DFT results

Q: What does r²SCAN give for neutral Li_Hg in Li₂HgBr₄ (I-42m, No. 121) (35-site supercell)?
A: The total spin moment per cell is 1 μ_B and the maximum local spin moment is 0.134 μ_B.

Q: What does r2SCAN+D3(BJ)-ATM give for Pd_Cd in rock salt cadmium monoxide (substituted fraction x = 1/16) (remark: doubtful: the average over energy may be far from the value at the Fermi level itself, and can even change the other way)?
A: The density of electronic states g(E) within roughly 0.4 eV on either side of the Fermi level is 0.181 states/eV per atom.

Task: estimate the r²SCAN result for CaNiO3 (I4/mcm).
Answer: density of electronic states g(E) within roughly 0.2 eV on either side of the Fermi level 0.684 states/eV per atom and maximum local spin moment 0.359 μ_B

Task: estimate the r²SCAN result for a neutral Au interstitial in Sc5Rh2Au (Fmmm) (32-atom cell).
Answer: density of electronic states g(E) within roughly 0.4 eV on either side of the Fermi level 0.807 states/eV per atom

Q: What does PET-OMAD-S (machine-learned potential) give for RuSbS (P21)?
A: The average volume per atom is 18.1 Å3/atom.

Q: What does HSE06+D3(BJ) give for Rh substituting for Ti in 1T-TiS2 (P-3m1) (1 in 9)?
A: The calculated widest gap in the density of states around EF is 0.661 eV and the calculated HOMO-LUMO gap is 0.000 eV.
Measurements on TiS2 (P-3m1) find a band gap of 0.3 eV (give or take 0.1, an indirect gap, at an unstated temperature, by angle-resolved photoemission, on a nearly stoichiometric sample).

Q: What does r²SCAN give for Ag_Mg in Mg₄CuGa (I422, No. 97) (substituted fraction x = 1/16)?
A: The lattice parameter a is 6.604 Å, the c is 5.118 Å, the average distance from the impurity site to the 15 nearest atoms is 3.152 Å and the change in cell volume per atom is -1.428 %.

Task: estimate the LDA result for the Ni₂Ge₃O₈(100) surface (C2/m, No. 12) (9.4 Å thick film).
Answer: net magnetization 0.31 μB per atom

Task: estimate the BEEF-vdW result for Si substituting for In in chalcopyrite AgInSe2 (I-42d) (1 in 10) (remark: doubtful).
Answer: substitution energy 1.26 eV

Q: What does TASK give for neutral Siᵢ in Zn₂SnSiAs₄ (I-42m, No. 121) (32-site supercell) (remark: doubtful)?
A: The total spin moment per cell is 0.143 μ_B and the maximum local spin moment is 0.009 μ_B.

Task: estimate the r²SCAN result for Mg_Cu in Cu₂GaAlO₄ (P-3m1, No. 164) (25% Mg-doped).
Answer: lattice parameter a 2.928 Å, c 11.53 Å, average distance from the impurity site to the 2 nearest atoms 1.999 Å and change in cell volume per atom 2.562 %

Task: estimate the HSE06 result for Pb_Mg (13-fold site) in Mg₂Hf₂Pt₃ (R3m, No. 160) (substituted fraction x = 1/8) (remark: doubtful: it includes the strain energy of another functional's geometry).
Answer: substitution energy 1.56 eV